Simulation summary

Ag2AlF5 (space group I4mm) was studied in vdW-DF3-opt1 (remark: doubtful: this method may have relaxed the cell to another structure than the given one), where its atomic volume equals 13.5 A^3/atom. Within DFT-PBEsol, Mn substituting for Hf in cubic Hf3N4 (space group I-43d) (8.33% Mn) (remark: doubtful: the moment doesn't fit the electron count, so bands are partly filled on this k-mesh) is found to have a net spin magnetization integrated over the cell of 3.222 Bohr magnetons and a highest spin magnetic moment among all atomic sites of 3.005 Bohr magnetons. Within hybrid DFT (HSE06), the (010) facet of orthorhombic Mg2SiO4 (magnesium orthosilicate) (space group Fddd) (9.3 Å slab) is found to have an average nearest-neighbor distance of 1.723 angstrom, a film thickness (nucleus to nucleus) of 8.807 angstrom and a shortest interatomic distance of 1.595 angstrom. Within hybrid DFT (HSE06), monoclinic AgPt2(001) (space group P2_1/m) (8.3 Å slab) is found to have a computed band-gap energy of 0.00 eV. An Al substitutional on Ge in monoclinic TiGeN2O (space group Cc) (1 of 6 replaced) was studied in hybrid DFT (HSE06), where its computed width of the largest electronic gap close to EF equals 2.473 eV, its computed HOMO-LUMO energy gap ΔEHL equals 1.447 eV, its net spin magnetization integrated over the cell equals 1 Bohr magnetons and its highest spin magnetic moment among all atomic sites equals 0.661 Bohr magnetons. Tl substituting for In in wolframite InTaO4 (space group P2/c) (25% Tl) was studied in hybrid DFT (HSE06), where its computed width of the largest electronic gap close to EF equals 4.528 eV and its computed HOMO-LUMO energy gap ΔEHL equals 4.528 eV. Within hybrid DFT (HSE06), Na substituting for Ti in TiO2-II (space group Pbcn) (1 in 8) is found to have a computed HOMO-LUMO energy gap ΔEHL of 1.912 eV, a net spin magnetization integrated over the cell of 3 Bohr magnetons and a highest spin magnetic moment among all atomic sites of 0.705 Bohr magnetons. cubic CdLi2Ge (space group Fm-3m) was studied in DFT-PBEsol, where its E_f equals -0.26 eV/atom. Within DFT (r2SCAN), hexagonal NaSe (sodium diselenide) (space group P6_3/mmc) is found to have an a-axis lattice constant of 4.657 angstrom and a lattice parameter c of 10.76 angstrom. When it is measured, a = 4.685, c = 10.53 Å (X-ray rotation and powder photographs). Within optPBE-vdW, a W substitutional on Bi in rhombohedral BiLa3O (space group R-3m) (1 of 7 replaced) (remark: doubtful: it includes the strain energy of another functional's geometry) is found to have an energy of substitution of 3.23 eV. Within mBEEF, a Cl substitutional on Se (6-fold site) in rhombohedral As8Se3 (space group R-3m) (1 of 12 replaced) is found to have an average DOS within approximately ±0.4 eV of the Fermi level of 0.209 states/eV per atom. Within r2SCAN+SOC, Nb6MoRu (space group I4/mmm) is found to have an average DOS within approximately ±0.4 eV of the Fermi level of 0.691 states/eV per atom. Within hybrid DFT (HSE06), a neutral Ir-site vacancy in tetragonal CuIr2Ta (space group I4/mmm) (vs. pure elements, 32 atoms/cell) (remark: doubtful: it includes the strain energy of another functional's geometry) is found to have a defect formation energy of 2.91 eV. Within DFT (r2SCAN), the (100) surface of Hf2ZrCN2 (space group Immm) (9.7 Å film) is found to have a surface energy γ of 3.21 J/m2. A C substitutional on P in tetragonal Cu4Ca2Si3P (space group P4mm) (1 of 4 replaced) was studied in AM05, where its average DOS within approximately ±0.4 eV of the Fermi level equals 0.273 states/eV per atom. Within GW (G0W0 from r2SCAN), a neutral In-site vacancy (site 2 of 2) in rhombohedral In2MgGeO6 (space group R3) (cell size N_atoms = 40) is found to have a computed width of the largest electronic gap close to EF of 2.193 eV and a computed HOMO-LUMO energy gap ΔEHL of 0.824 eV. Within r2SCAN+rVV10, a neutral O-site vacancy (4-fold site) in monoclinic MoCu2O5 (space group C2/m) (cell size N_atoms = 32) is found to have a net spin magnetization integrated over the cell of 6 Bohr magnetons and a highest spin magnetic moment among all atomic sites of 0.648 Bohr magnetons. A film with its surfaces parallel to the (100) planes of Nb3Ti7 (thickness ≈ 13 Å, indices referred to the ordered cell, Ta substituted for the outermost Ti) was studied in DFT-PBEsol, where its electron work function equals 3.95 eV. tetragonal In8Ag(101) (space group I4/mmm) (8.2 Å slab) was studied in HSE03 (remark: doubtful: the cells may differ in a second way, such as a distortion that only some of them made, so their differences needn't come from the stated change), where its electron work function equals 3.78 eV. Cu2SiSe4 (space group I-42m) was studied in HISS, where its average DOS within approximately ±0.4 eV of the Fermi level equals 0.586 states/eV per atom. A Ba substitutional on Sr in rhombohedral Al9CaSr2 (space group R-3m) (1 of 8 replaced) was studied in WC, where its average DOS within approximately ±0.4 eV of the Fermi level equals 0.412 states/eV per atom. Within rev-vdW-DF2, a Ga substitutional on Ni in tetragonal NiPdGe (space group P4/nmm) (25% Ga substitution) is found to have an average DOS within approximately ±0.4 eV of the Fermi level of 0.562 states/eV per atom. Neutral Na on the K site in C14 Laves phase Na2K (36-atom cell, K-rich growth conditions) was studied in BLYP, where its defect formation energy equals 0.29 eV. tetragonal ZrYN2(110) (space group P4/mmm) (4.7 Å slab) was studied in DFT (r2SCAN), where its average nearest-neighbor distance equals 2.238 angstrom, its film thickness (nucleus to nucleus) equals 2.549 angstrom and its shortest interatomic distance equals 2.113 angstrom.